Computed values

Task: estimate the MS2 result for fluorite-type PtAl2 (Fm-3m).
Answer: formation energy per atom -0.86 eV per atom
As measured, it has a formation enthalpy of -252 kJ/mol (quoted from the de Boer and Pretorius compilations).

Task: estimate the PBEsol result for Sb2O3 (Pccn).
Answer: effective mass of electrons 0.52 m0

Q: What does PET-OMAD-S+D3(BJ) (machine-learned potential) give for AlBNP (P-6m2, No. 187)?
A: The formation energy per atom is -0.44 eV per atom.

Task: estimate the PBE+D3(BJ) result for K3HI2 (P4/mmm, No. 123) (in the unit cell of Rb3HI2).
Answer: lowest optical-branch frequency at the BZ center (negative for an imaginary mode) -114.0 cm^-1